Relaxed structures from a DFT study of Sb on Se's site in Bi2Se3 (R-3m)

They can include metastable forms and reference structures, such as a clean host or a free molecule. Learned potentials proposed many of the starting structures, and made any amorphous part.

A periodic cell (Bi20SbSe29, charge +4, net moment 1 μB), relaxed in DD-RSH-CAM with forces of up to 0.15 eV/Å left:
50
Lattice="-10.3616 3.5894 0 -4.1447 -4.7858 -9.76 -6.217 -5.9823 9.76" pbc="T T T"
Bi -12.465 -2.489 -7.914
Bi -8.475 -2.318 -7.941
Se -14.532 -3.553 -6.265
Se -10.376 -3.572 -6.347
Se -6.072 -3.577 -6.219
Se -12.584 -0.1 -6.136
Sb -14.532 -1.065 -4.81
Se -6.211 -1.181 -3.484
Se -16.577 -4.792 -3.437
Se -12.424 -4.762 -3.422
Se -8.261 -4.817 -3.424
Se -10.38 -1.257 -3.393
Bi -18.729 -6.009 -2.025
Bi -14.529 -5.981 -1.963
Bi -10.388 -6.037 -1.962
Bi -4.139 -2.308 -1.971
Bi -8.198 -2.398 -1.906
Bi -10.376 1.223 -1.912
Bi -6.378 -6.048 -1.787
Bi -12.218 -2.464 -1.786
Se -8.199 -7.145 -0.069
Se -4.143 -0.091 -0.081
Se -10.334 -10.739 -0.021
Se -10.441 -3.55 -0.033
Se -6.219 -3.595 0.005
Se -12.44 0.021 0.038
Se -8.299 0.006 0.018
Se -16.55 -7.19 0.106
Se -12.381 -7.187 0.054
Se -14.576 -3.648 0.154
Bi -2.092 -1.275 1.803
Bi -10.4 -8.311 1.864
Bi -16.408 -4.668 1.918
Bi -10.359 -1.258 1.938
Bi -6.219 -1.223 1.935
Bi -12.409 -4.819 2.026
Bi -8.178 -4.775 2.022
Bi -14.441 -1.142 1.982
Se -14.524 -6.008 3.476
Se -10.311 -5.994 3.481
Se -6.172 -5.92 3.531
Se -12.403 -2.38 3.507
Se -8.28 -2.388 3.491
Se -4.097 -2.336 3.472
Se -6.224 -3.609 6.241
Se -8.306 -7.15 6.3
Se -14.546 -3.623 6.254
Se -10.379 -3.575 6.286
Bi -12.462 -4.772 7.785
Bi -8.317 -4.772 7.827

A periodic cell (Bi20SbSe29, charge +2, net moment 1 μB), relaxed in DD-RSH-CAM:
50
Lattice="-10.3616 3.5894 0 -4.1447 -4.7858 -9.76 -6.217 -5.9823 9.76" pbc="T T T"
Bi -8.427 -2.375 -7.908
Bi -12.481 -2.456 -7.822
Se -14.513 -3.658 -6.285
Se -10.393 -3.6 -6.33
Se -12.495 -0.053 -6.186
Se -6 -3.672 -6.063
Sb -4.23 -4.559 -4.347
Se -16.597 -4.83 -3.454
Se -8.319 -4.829 -3.476
Se -6.265 -1.129 -3.534
Se -12.41 -4.813 -3.431
Se -10.402 -1.237 -3.414
Bi -4.164 -2.345 -2.178
Bi -6.246 -5.984 -2.062
Bi -18.705 -5.997 -1.952
Bi -10.353 -6.057 -1.924
Bi -14.495 -5.98 -1.923
Bi -8.233 -2.392 -1.926
Bi -10.376 1.214 -1.905
Bi -12.264 -2.5 -1.818
Se -10.44 -3.575 -0.099
Se -20.709 -7.179 0.004
Se -8.243 -7.166 -0.024
Se -6.236 -3.595 -0.05
Se -12.453 0.022 -0.005
Se -8.3 0 -0.019
Se -4.132 0.05 0.035
Se -16.5 -7.208 0.139
Se -12.419 -7.175 0.052
Se -14.582 -3.608 0.063
Bi -10.292 -8.345 1.923
Bi -8.198 -4.772 1.943
Bi -16.504 -4.705 1.947
Bi -2.048 -1.263 1.9
Bi -14.467 -1.166 1.897
Bi -10.374 -1.219 1.917
Bi -6.202 -1.224 1.884
Bi -12.464 -4.805 1.98
Se -10.331 -5.96 3.445
Se -8.273 -2.383 3.438
Se -4.126 -2.375 3.441
Se -14.532 -5.938 3.478
Se -6.203 -5.9 3.479
Se -12.44 -2.354 3.462
Se -8.269 -7.115 6.258
Se -14.518 -3.602 6.312
Se -10.364 -3.583 6.325
Se -6.206 -3.649 6.295
Bi -12.444 -4.782 7.842
Bi -8.318 -4.792 7.882

A periodic cell (Bi20SbSe29, charge +1), relaxed in DD-RSH-CAM:
50
Lattice="-10.3616 3.5894 0 -4.1447 -4.7858 -9.76 -6.217 -5.9823 9.76" pbc="T T T"
Bi -8.369 -2.389 -7.909
Bi -12.497 -2.477 -7.782
Se -14.54 -3.654 -6.322
Se -10.365 -3.593 -6.308
Se -6.285 -3.547 -6.325
Se -12.769 -0.185 -5.939
Sb -14.367 -1.125 -4.077
Se -16.61 -4.827 -3.461
Se -12.453 -4.805 -3.495
Se -8.291 -4.793 -3.46
Se -10.286 -1.223 -3.506
Se -6.231 -1.183 -3.48
Bi -12.371 -2.318 -2.153
Bi -4.085 -2.36 -2.112
Bi -18.691 -6.022 -1.952
Bi -6.386 -6.066 -1.9
Bi -14.557 -6.002 -1.907
Bi -10.419 -5.965 -1.943
Bi -8.241 -2.404 -1.88
Bi -10.363 1.217 -1.902
Se -8.176 -7.133 -0.109
Se -16.616 -7.153 0.011
Se -12.389 -7.156 0.036
Se -10.298 -3.637 0.023
Se -6.172 -3.605 -0.025
Se -12.424 0.008 -0.016
Se -8.269 0.035 0.003
Se -4.146 0.049 0.027
Se -14.601 -3.653 0.134
Bi -2.09 -1.237 1.835
Bi -16.404 -4.68 1.942
Bi -8.238 -4.741 1.88
Bi -14.452 -1.164 1.938
Bi -10.364 -1.249 1.869
Bi -6.2 -1.217 1.9
Bi -10.47 -8.413 2.023
Bi -12.369 -4.788 1.959
Se -8.267 -2.387 3.431
Se -10.324 -5.993 3.463
Se -14.468 -5.935 3.462
Se -6.119 -5.922 3.469
Se -12.38 -2.36 3.465
Se -4.11 -2.353 3.453
Se -8.234 -7.114 6.26
Se -14.517 -3.617 6.289
Se -10.363 -3.575 6.313
Se -6.246 -3.602 6.296
Bi -12.438 -4.771 7.849
Bi -8.293 -4.762 7.851
Se -16.563 -2.397 9.745

A periodic cell (Bi20SbSe29, net moment 1 μB), relaxed in DD-RSH-CAM:
50
Lattice="-10.3616 3.5894 0 -4.1447 -4.7858 -9.76 -6.217 -5.9823 9.76" pbc="T T T"
Bi -12.432 -2.406 -7.818
Bi -8.299 -2.423 -7.827
Se -14.506 -3.593 -6.303
Se -10.367 -3.593 -6.297
Se -6.204 -3.604 -6.276
Se -12.446 -0.024 -6.246
Sb -14.493 -1.208 -3.882
Se -16.6 -4.826 -3.455
Se -12.421 -4.827 -3.453
Se -8.328 -4.8 -3.476
Se -10.326 -1.206 -3.487
Se -6.244 -1.18 -3.48
Bi -6.236 -5.965 -2.061
Bi -12.396 -2.369 -2.056
Bi -4.142 -2.385 -2.054
Bi -18.661 -5.991 -1.891
Bi -14.516 -5.967 -1.888
Bi -10.364 -5.994 -1.89
Bi -8.272 -2.391 -1.899
Bi -10.376 1.208 -1.906
Se -16.567 -7.181 0.031
Se -12.43 -7.167 0.032
Se -8.294 -7.199 0.029
Se -14.533 -3.599 0.023
Se -10.324 -3.608 0.019
Se -6.214 -3.595 -0.019
Se -12.431 -0.003 -0.017
Se -8.297 -0.002 -0.012
Se -4.142 0.054 0.042
Se -10.36 3.578 0.005
Bi -10.334 -8.365 1.94
Bi -12.435 -4.776 1.915
Bi -8.276 -4.776 1.889
Bi -16.544 -4.75 1.928
Bi -14.494 -1.194 1.892
Bi -10.375 -1.213 1.892
Bi -6.206 -1.218 1.897
Bi -2.079 -1.213 1.894
Se -10.355 -5.966 3.45
Se -6.175 -5.955 3.449
Se -12.428 -2.363 3.444
Se -8.286 -2.38 3.428
Se -4.141 -2.381 3.441
Se -14.499 -5.938 3.454
Se -8.273 -7.144 6.283
Se -14.511 -3.594 6.328
Se -10.367 -3.585 6.33
Se -6.219 -3.612 6.337
Bi -12.438 -4.773 7.854
Bi -8.304 -4.776 7.861

A periodic cell (Bi20SbSe29, charge -1), relaxed in DD-RSH-CAM with forces of up to 0.10 eV/Å left:
50
Lattice="-10.3616 3.5894 0 -4.1447 -4.7858 -9.76 -6.217 -5.9823 9.76" pbc="T T T"
Bi -12.422 -2.395 -7.829
Bi -8.289 -2.412 -7.836
Se -14.504 -3.594 -6.309
Se -10.383 -3.588 -6.302
Se -6.272 -3.6 -6.296
Se -12.38 0.015 -6.29
Sb -14.515 -1.213 -3.874
Se -12.438 -4.826 -3.451
Se -8.319 -4.792 -3.459
Se -10.338 -1.198 -3.471
Se -6.241 -1.198 -3.456
Se -16.594 -4.815 -3.444
Bi -6.183 -5.952 -2.013
Bi -12.466 -2.365 -2.018
Bi -4.155 -2.43 -2.014
Bi -18.66 -5.978 -1.884
Bi -14.512 -5.973 -1.902
Bi -10.358 -5.972 -1.885
Bi -8.3 -2.397 -1.899
Bi -10.377 1.197 -1.908
Se -16.602 -7.173 0.001
Se -12.439 -7.181 0.032
Se -14.478 -3.581 0.002
Se -6.202 -3.586 0.01
Se -12.42 0.005 -0.006
Se -8.284 0.006 0.003
Se -0.018 -0.008 0.014
Se -8.357 -7.227 0.069
Se -10.281 -3.625 0.056
Se -4.145 0.064 0.054
Bi -10.328 -8.356 1.929
Bi -16.54 -4.758 1.915
Bi -12.429 -4.785 1.919
Bi -8.282 -4.781 1.903
Bi -14.497 -1.2 1.905
Bi -10.366 -1.212 1.895
Bi -6.211 -1.218 1.909
Bi -2.087 -1.203 1.904
Se -12.414 -2.376 3.448
Se -8.286 -2.384 3.447
Se -10.346 -5.966 3.467
Se -6.151 -5.974 3.462
Se -14.483 -5.923 3.46
Se -4.149 -2.39 3.454
Se -8.282 -7.167 6.306
Se -14.508 -3.591 6.333
Se -10.364 -3.594 6.331
Se -6.232 -3.593 6.337
Bi -12.443 -4.783 7.858
Bi -8.296 -4.78 7.871

A periodic cell (Bi20SbSe29, charge +5), relaxed in HSE06:
50
Lattice="-10.3616 3.5894 0 -4.1447 -4.7858 -9.76 -6.217 -5.9823 9.76" pbc="T T T"
Bi -12.426 -2.467 -7.999
Bi -8.489 -2.259 -7.88
Se -10.401 -3.565 -6.357
Se -14.535 -3.478 -6.251
Se -6.057 -3.593 -6.227
Se -12.55 -0.105 -6.211
Sb -14.482 -1.216 -4.983
Se -16.584 -4.794 -3.424
Se -8.285 -4.813 -3.4
Se -12.407 -4.749 -3.391
Se -10.366 -1.254 -3.369
Se -6.19 -1.17 -3.45
Bi -10.384 -6.068 -1.963
Bi -18.731 -6.008 -2.02
Bi -14.528 -5.964 -1.948
Bi -8.173 -2.393 -1.905
Bi -10.379 1.235 -1.902
Bi -6.383 -6.055 -1.793
Bi -12.211 -2.452 -1.796
Bi -4.144 -2.202 -1.81
Se -8.185 -7.154 -0.071
Se -4.147 -0.099 -0.084
Se -10.348 -10.737 -0.035
Se -6.228 -3.602 0.025
Se -10.433 -3.525 0.012
Se -8.315 -0.002 0.036
Se -16.55 -7.185 0.109
Se -12.4 -7.193 0.06
Se -14.56 -3.639 0.145
Se -12.419 0.03 0.081
Bi -10.414 -8.311 1.842
Bi -2.121 -1.262 1.779
Bi -16.398 -4.637 1.893
Bi -10.363 -1.367 1.862
Bi -12.416 -4.833 2.039
Bi -8.169 -4.81 2.035
Bi -14.444 -1.152 1.988
Bi -6.25 -1.24 1.955
Se -14.543 -6.001 3.502
Se -10.321 -6.009 3.471
Se -6.16 -5.944 3.541
Se -12.4 -2.403 3.49
Se -8.3 -2.421 3.477
Se -4.101 -2.34 3.454
Se -6.221 -3.595 6.229
Se -8.317 -7.153 6.334
Se -14.552 -3.613 6.252
Se -10.388 -3.558 6.299
Bi -8.303 -4.753 7.802
Bi -12.483 -4.739 7.758

A periodic cell (Bi20SbSe29, charge +4, atomic moments summing to 0.6 μB), relaxed in HSE06 with forces of up to 0.10 eV/Å left:
50
Lattice="-10.3616 3.5894 0 -4.1447 -4.7858 -9.76 -6.217 -5.9823 9.76" pbc="T T T"
Bi -12.467 -2.498 -7.922
Bi -8.492 -2.311 -7.945
Se -10.383 -3.579 -6.356
Se -14.534 -3.545 -6.27
Se -6.06 -3.58 -6.228
Se -12.596 -0.115 -6.145
Sb -14.536 -1.039 -4.797
Se -6.215 -1.168 -3.467
Se -16.582 -4.803 -3.42
Se -12.421 -4.77 -3.407
Se -8.272 -4.821 -3.41
Se -10.372 -1.254 -3.376
Bi -18.734 -6.016 -2.012
Bi -4.139 -2.297 -1.97
Bi -14.533 -5.98 -1.948
Bi -10.392 -6.044 -1.949
Bi -8.19 -2.403 -1.896
Bi -10.374 1.228 -1.899
Bi -6.383 -6.052 -1.788
Bi -12.211 -2.468 -1.787
Se -8.193 -7.148 -0.07
Se -4.143 -0.102 -0.097
Se -20.699 -7.157 -0.018
Se -10.436 -3.551 -0.037
Se -6.216 -3.596 0
Se -12.437 0.025 0.039
Se -8.302 0.005 0.013
Se -16.552 -7.184 0.106
Se -12.384 -7.191 0.057
Se -14.577 -3.647 0.149
Bi -10.405 -8.306 1.848
Bi -2.091 -1.287 1.794
Bi -16.392 -4.657 1.913
Bi -10.359 -1.255 1.936
Bi -6.222 -1.226 1.919
Bi -12.407 -4.814 2.011
Bi -8.175 -4.772 2.012
Bi -14.441 -1.146 1.967
Se -14.516 -6.007 3.468
Se -10.315 -5.997 3.461
Se -6.169 -5.915 3.518
Se -12.408 -2.38 3.49
Se -8.275 -2.388 3.477
Se -4.101 -2.345 3.452
Se -8.3 -7.14 6.312
Se -14.543 -3.622 6.272
Se -10.376 -3.573 6.31
Se -6.22 -3.609 6.256
Bi -12.466 -4.763 7.8
Bi -8.309 -4.77 7.838

A periodic cell (Bi20SbSe29, charge +3), relaxed in HSE06:
50
Lattice="-10.3616 3.5894 0 -4.1447 -4.7858 -9.76 -6.217 -5.9823 9.76" pbc="T T T"
Bi -8.479 -2.368 -7.974
Bi -12.505 -2.512 -7.834
Se -14.546 -3.67 -6.32
Se -10.383 -3.6 -6.346
Se -6.064 -3.574 -6.19
Se -12.643 -0.148 -6.061
Sb -4.223 -4.454 -4.555
Se -6.265 -1.111 -3.517
Se -16.586 -4.839 -3.41
Se -12.423 -4.81 -3.42
Se -8.258 -4.84 -3.431
Se -10.383 -1.263 -3.396
Bi -4.135 -2.33 -2.254
Bi -18.732 -6.041 -1.987
Bi -10.386 -6.06 -1.949
Bi -14.531 -6.008 -1.924
Bi -8.197 -2.413 -1.9
Bi -10.37 1.211 -1.889
Bi -6.38 -6.086 -1.812
Bi -12.218 -2.499 -1.822
Se -8.192 -7.147 -0.074
Se -10.433 -3.591 -0.108
Se -6.213 -3.592 -0.04
Se -12.45 0.031 -0.005
Se -8.289 0.013 -0.024
Se -4.144 0.036 0.001
Se -16.55 -7.176 0.131
Se -12.365 -7.184 0.08
Se -14.596 -3.654 0.164
Bi -2.075 -1.293 1.823
Bi -10.398 -8.319 1.907
Bi -10.374 -1.229 1.902
Bi -6.199 -1.216 1.885
Bi -14.433 -1.13 1.926
Bi -12.412 -4.808 2.019
Bi -16.394 -4.663 1.965
Bi -8.158 -4.741 1.964
Se -8.262 -2.373 3.444
Se -4.112 -2.349 3.443
Se -14.495 -5.953 3.48
Se -10.303 -5.985 3.457
Se -6.161 -5.871 3.492
Se -12.416 -2.348 3.474
Se -8.243 -7.083 6.256
Se -14.529 -3.626 6.299
Se -10.365 -3.577 6.325
Se -6.22 -3.643 6.279
Bi -12.442 -4.769 7.857
Bi -8.316 -4.783 7.882
Se -16.562 -2.394 9.753

A periodic cell (Bi20SbSe29, charge +2, atomic moments summing to 0.6 μB), relaxed in HSE06:
50
Lattice="-10.3616 3.5894 0 -4.1447 -4.7858 -9.76 -6.217 -5.9823 9.76" pbc="T T T"
Se -14.496 -1.2 -9.752
Bi -8.442 -2.372 -7.922
Bi -12.478 -2.459 -7.824
Se -14.514 -3.662 -6.299
Se -10.393 -3.607 -6.338
Se -12.505 -0.058 -6.195
Se -5.978 -3.68 -6.065
Sb -4.244 -4.541 -4.35
Se -8.335 -4.828 -3.46
Se -6.269 -1.112 -3.518
Se -16.593 -4.836 -3.437
Se -12.404 -4.817 -3.413
Se -10.393 -1.242 -3.403
Bi -4.169 -2.343 -2.187
Bi -6.255 -5.987 -2.064
Bi -10.358 -6.071 -1.904
Bi -18.708 -5.994 -1.94
Bi -14.488 -5.986 -1.902
Bi -8.223 -2.392 -1.912
Bi -10.378 1.212 -1.891
Bi -12.258 -2.498 -1.817
Se -10.441 -3.57 -0.109
Se -6.235 -3.593 -0.055
Se -8.237 -7.167 -0.029
Se -12.453 0.03 -0.004
Se -8.302 0.001 -0.023
Se -4.127 0.052 0.036
Se -16.499 -7.208 0.144
Se -12.419 -7.179 0.055
Se -14.59 -3.611 0.066
Bi -10.285 -8.333 1.923
Bi -8.193 -4.775 1.928
Bi -16.499 -4.703 1.936
Bi -2.054 -1.277 1.895
Bi -14.463 -1.161 1.88
Bi -10.376 -1.22 1.903
Bi -6.204 -1.225 1.866
Bi -12.464 -4.812 1.961
Se -10.328 -5.956 3.434
Se -12.444 -2.36 3.44
Se -8.271 -2.387 3.422
Se -4.135 -2.379 3.429
Se -14.531 -5.933 3.463
Se -6.198 -5.901 3.461
Se -8.268 -7.102 6.276
Se -6.205 -3.651 6.31
Se -14.513 -3.603 6.333
Se -10.365 -3.58 6.336
Bi -12.435 -4.776 7.861
Bi -8.325 -4.785 7.9

A periodic cell (Bi20SbSe29, charge +1), relaxed in HSE06 with forces of up to 0.10 eV/Å left:
50
Lattice="-10.3616 3.5894 0 -4.1447 -4.7858 -9.76 -6.217 -5.9823 9.76" pbc="T T T"
Bi -8.374 -2.391 -7.925
Bi -12.498 -2.482 -7.783
Se -14.544 -3.662 -6.34
Se -10.363 -3.602 -6.325
Se -6.295 -3.549 -6.336
Se -12.794 -0.2 -5.917
Sb -14.353 -1.115 -4.063
Se -12.454 -4.803 -3.474
Se -10.272 -1.221 -3.484
Se -6.234 -1.174 -3.464
Se -16.615 -4.835 -3.443
Se -8.306 -4.798 -3.447
Bi -12.372 -2.308 -2.166
Bi -4.085 -2.361 -2.118
Bi -6.397 -6.068 -1.898
Bi -18.696 -6.031 -1.936
Bi -14.56 -6.009 -1.892
Bi -10.429 -5.965 -1.927
Bi -8.23 -2.413 -1.867
Bi -10.357 1.228 -1.89
Se -8.172 -7.128 -0.12
Se -16.613 -7.151 0.009
Se -12.39 -7.162 0.041
Se -10.293 -3.634 0.01
Se -6.174 -3.605 -0.026
Se -12.414 0.019 -0.019
Se -8.272 0.039 0.002
Se -4.143 0.051 0.025
Se -10.351 3.578 -0.012
Se -14.601 -3.656 0.135
Bi -2.099 -1.242 1.822
Bi -12.357 -4.792 1.942
Bi -16.386 -4.673 1.936
Bi -8.243 -4.733 1.86
Bi -10.365 -1.26 1.858
Bi -14.453 -1.159 1.923
Bi -6.2 -1.221 1.882
Bi -10.483 -8.416 2.027
Se -14.451 -5.933 3.445
Se -12.386 -2.365 3.447
Se -8.262 -2.39 3.421
Se -4.117 -2.356 3.439
Se -10.324 -5.997 3.452
Se -6.115 -5.913 3.452
Se -8.233 -7.102 6.277
Se -14.506 -3.616 6.306
Se -10.363 -3.573 6.326
Se -6.24 -3.595 6.312
Bi -12.433 -4.768 7.866
Bi -8.289 -4.751 7.864

A periodic cell (Bi20SbSe29, atomic moments summing to 0.7 μB), relaxed in HSE06:
50
Lattice="-10.3616 3.5894 0 -4.1447 -4.7858 -9.76 -6.217 -5.9823 9.76" pbc="T T T"
Bi -12.434 -2.405 -7.828
Bi -8.297 -2.426 -7.835
Se -14.507 -3.589 -6.321
Se -10.369 -3.595 -6.32
Se -6.198 -3.608 -6.295
Se -12.451 -0.029 -6.263
Sb -14.493 -1.206 -3.835
Se -8.328 -4.799 -3.456
Se -10.325 -1.203 -3.466
Se -6.242 -1.178 -3.459
Se -16.601 -4.823 -3.434
Se -12.423 -4.825 -3.432
Bi -6.238 -5.965 -2.055
Bi -12.395 -2.368 -2.05
Bi -4.14 -2.387 -2.049
Bi -18.662 -5.992 -1.88
Bi -14.516 -5.967 -1.877
Bi -10.366 -5.995 -1.881
Bi -8.271 -2.391 -1.89
Bi -10.374 1.21 -1.895
Se -16.566 -7.182 0.032
Se -12.431 -7.168 0.031
Se -8.293 -7.198 0.025
Se -14.535 -3.6 0.021
Se -10.324 -3.604 0.016
Se -6.213 -3.594 -0.022
Se -12.429 -0.001 -0.019
Se -8.297 -0.002 -0.013
Se -4.141 0.052 0.04
Se -10.362 3.578 0.005
Bi -10.333 -8.366 1.931
Bi -12.436 -4.777 1.904
Bi -8.276 -4.774 1.877
Bi -16.545 -4.75 1.921
Bi -14.493 -1.195 1.881
Bi -10.376 -1.211 1.885
Bi -6.207 -1.218 1.885
Bi -2.08 -1.213 1.886
Se -10.353 -5.967 3.426
Se -6.177 -5.954 3.427
Se -14.498 -5.941 3.432
Se -12.429 -2.365 3.422
Se -8.286 -2.381 3.406
Se -4.144 -2.384 3.417
Se -8.272 -7.144 6.304
Se -14.509 -3.594 6.35
Se -10.366 -3.585 6.352
Se -6.219 -3.611 6.357
Bi -12.437 -4.772 7.866
Bi -8.304 -4.775 7.872

A periodic cell (Bi20SbSe29, charge -1), relaxed in HSE06:
50
Lattice="-10.3616 3.5894 0 -4.1447 -4.7858 -9.76 -6.217 -5.9823 9.76" pbc="T T T"
Bi -12.423 -2.396 -7.838
Bi -8.286 -2.416 -7.845
Se -14.506 -3.594 -6.328
Se -10.383 -3.589 -6.323
Se -6.268 -3.604 -6.315
Se -12.384 0.012 -6.311
Sb -14.515 -1.213 -3.837
Se -16.592 -4.812 -3.423
Se -12.44 -4.822 -3.429
Se -8.317 -4.791 -3.437
Se -10.339 -1.196 -3.448
Se -6.239 -1.198 -3.435
Bi -6.174 -5.948 -2.006
Bi -12.475 -2.36 -2.011
Bi -4.154 -2.439 -2.007
Bi -18.659 -5.978 -1.875
Bi -14.511 -5.973 -1.891
Bi -10.358 -5.972 -1.877
Bi -8.299 -2.396 -1.89
Bi -10.377 1.198 -1.897
Se -16.601 -7.173 0.003
Se -12.439 -7.18 0.032
Se -14.479 -3.583 0.001
Se -6.202 -3.585 0.009
Se -12.419 0.006 -0.007
Se -8.285 0.006 0.003
Se -0.018 -0.007 0.014
Se -8.358 -7.226 0.066
Se -10.282 -3.624 0.054
Se -4.145 0.064 0.052
Bi -10.327 -8.356 1.919
Bi -16.543 -4.759 1.905
Bi -12.43 -4.785 1.91
Bi -8.282 -4.779 1.891
Bi -14.497 -1.201 1.893
Bi -10.367 -1.209 1.886
Bi -6.211 -1.217 1.898
Bi -2.087 -1.203 1.896
Se -10.346 -5.966 3.444
Se -6.152 -5.976 3.438
Se -14.484 -5.924 3.439
Se -12.414 -2.376 3.426
Se -8.287 -2.383 3.424
Se -4.151 -2.392 3.431
Se -8.282 -7.167 6.327
Se -14.508 -3.591 6.354
Se -10.365 -3.593 6.353
Se -6.232 -3.593 6.358
Bi -12.443 -4.783 7.869
Bi -8.296 -4.78 7.882

A periodic cell (Bi20SbSe29, charge +5), relaxed in DD-RSH-CAM:
50
Lattice="-10.3616 3.5894 0 -4.1447 -4.7858 -9.76 -6.217 -5.9823 9.76" pbc="T T T"
Bi -12.426 -2.467 -7.996
Bi -8.484 -2.26 -7.88
Se -10.399 -3.567 -6.361
Se -6.044 -3.6 -6.215
Se -14.535 -3.468 -6.243
Se -12.557 -0.11 -6.198
Sb -14.479 -1.218 -4.992
Se -6.193 -1.167 -3.452
Se -16.587 -4.797 -3.423
Se -12.408 -4.75 -3.39
Se -8.29 -4.813 -3.397
Se -10.368 -1.253 -3.368
Bi -10.385 -6.067 -1.961
Bi -18.733 -6.006 -2.02
Bi -14.529 -5.963 -1.948
Bi -8.176 -2.391 -1.905
Bi -10.38 1.236 -1.902
Bi -6.38 -6.053 -1.798
Bi -12.217 -2.449 -1.8
Bi -4.146 -2.208 -1.819
Se -8.182 -7.153 -0.073
Se -4.148 -0.106 -0.089
Se -10.347 -10.736 -0.032
Se -6.228 -3.604 0.022
Se -10.436 -3.523 0.011
Se -8.315 -0.001 0.037
Se -16.549 -7.186 0.115
Se -12.401 -7.194 0.065
Se -14.563 -3.639 0.147
Se -12.421 0.031 0.081
Bi -10.41 -8.312 1.845
Bi -2.12 -1.26 1.779
Bi -16.4 -4.639 1.891
Bi -10.362 -1.364 1.859
Bi -12.415 -4.833 2.038
Bi -8.166 -4.811 2.034
Bi -14.442 -1.151 1.988
Bi -6.247 -1.242 1.952
Se -14.543 -6.001 3.5
Se -10.319 -6.008 3.47
Se -6.157 -5.944 3.541
Se -12.397 -2.402 3.489
Se -8.299 -2.422 3.472
Se -4.099 -2.339 3.454
Se -6.223 -3.595 6.229
Se -8.317 -7.151 6.334
Se -14.555 -3.613 6.252
Se -10.39 -3.558 6.3
Bi -8.305 -4.754 7.803
Bi -12.484 -4.74 7.756

A periodic cell (Bi20SbSe29, charge +4, atomic moments summing to 0.6 μB), relaxed in DD-RSH-CAM with forces of up to 0.11 eV/Å left:
50
Lattice="-10.3616 3.5894 0 -4.1447 -4.7858 -9.76 -6.217 -5.9823 9.76" pbc="T T T"
Bi -12.465 -2.499 -7.922
Bi -8.488 -2.313 -7.945
Se -10.381 -3.58 -6.358
Se -14.534 -3.533 -6.263
Se -6.045 -3.586 -6.217
Se -12.608 -0.119 -6.135
Sb -14.534 -1.038 -4.806
Se -6.216 -1.169 -3.468
Se -16.585 -4.805 -3.42
Se -12.422 -4.771 -3.407
Se -8.276 -4.823 -3.408
Se -10.374 -1.253 -3.376
Bi -18.737 -6.015 -2.014
Bi -4.139 -2.302 -1.976
Bi -14.534 -5.979 -1.949
Bi -10.393 -6.043 -1.946
Bi -8.193 -2.403 -1.897
Bi -10.375 1.228 -1.899
Bi -6.378 -6.048 -1.794
Bi -12.214 -2.466 -1.79
Se -8.188 -7.146 -0.073
Se -4.146 -0.106 -0.101
Se -10.338 -10.746 -0.016
Se -6.216 -3.598 -0.002
Se -10.438 -3.549 -0.039
Se -12.437 0.023 0.039
Se -8.302 0.004 0.012
Se -16.549 -7.184 0.11
Se -12.387 -7.191 0.06
Se -14.579 -3.647 0.151
Bi -10.403 -8.303 1.845
Bi -2.092 -1.287 1.795
Bi -16.394 -4.658 1.913
Bi -10.356 -1.251 1.938
Bi -6.219 -1.227 1.918
Bi -12.407 -4.812 2.01
Bi -8.173 -4.773 2.013
Bi -14.439 -1.147 1.969
Se -14.515 -6.006 3.466
Se -10.315 -5.996 3.461
Se -6.167 -5.916 3.518
Se -12.403 -2.377 3.491
Se -8.272 -2.388 3.476
Se -4.099 -2.345 3.453
Se -8.302 -7.139 6.312
Se -14.546 -3.622 6.271
Se -10.378 -3.572 6.31
Se -6.223 -3.607 6.257
Bi -12.467 -4.765 7.798
Bi -8.311 -4.771 7.839

A periodic cell (Bi20SbSe29, charge +3), relaxed in DD-RSH-CAM:
50
Lattice="-10.3616 3.5894 0 -4.1447 -4.7858 -9.76 -6.217 -5.9823 9.76" pbc="T T T"
Bi -8.475 -2.37 -7.976
Bi -12.505 -2.513 -7.833
Se -14.544 -3.667 -6.317
Se -10.38 -3.601 -6.349
Se -6.052 -3.578 -6.178
Se -12.655 -0.152 -6.05
Sb -4.221 -4.44 -4.558
Se -6.268 -1.112 -3.517
Se -16.589 -4.841 -3.409
Se -12.424 -4.81 -3.419
Se -8.263 -4.843 -3.43
Se -10.385 -1.263 -3.397
Bi -4.135 -2.331 -2.262
Bi -18.735 -6.039 -1.987
Bi -10.387 -6.057 -1.946
Bi -14.532 -6.007 -1.924
Bi -8.202 -2.414 -1.9
Bi -10.372 1.211 -1.888
Bi -6.374 -6.081 -1.82
Bi -12.222 -2.497 -1.825
Se -8.186 -7.145 -0.077
Se -10.435 -3.589 -0.111
Se -6.215 -3.595 -0.042
Se -12.448 0.03 -0.003
Se -8.289 0.013 -0.026
Se -4.145 0.032 -0.003
Se -16.547 -7.177 0.132
Se -12.368 -7.186 0.082
Se -14.598 -3.654 0.165
Bi -2.072 -1.293 1.827
Bi -10.396 -8.318 1.904
Bi -10.373 -1.226 1.905
Bi -6.197 -1.217 1.882
Bi -14.432 -1.131 1.927
Bi -12.411 -4.807 2.016
Bi -16.395 -4.665 1.965
Bi -8.158 -4.743 1.963
Se -8.258 -2.374 3.442
Se -4.11 -2.349 3.443
Se -14.493 -5.955 3.477
Se -10.304 -5.986 3.456
Se -6.158 -5.872 3.492
Se -12.414 -2.348 3.475
Se -8.243 -7.082 6.255
Se -14.532 -3.626 6.299
Se -10.367 -3.575 6.326
Se -6.224 -3.643 6.281
Bi -12.444 -4.769 7.857
Bi -8.318 -4.783 7.883
Se -16.562 -2.393 9.755
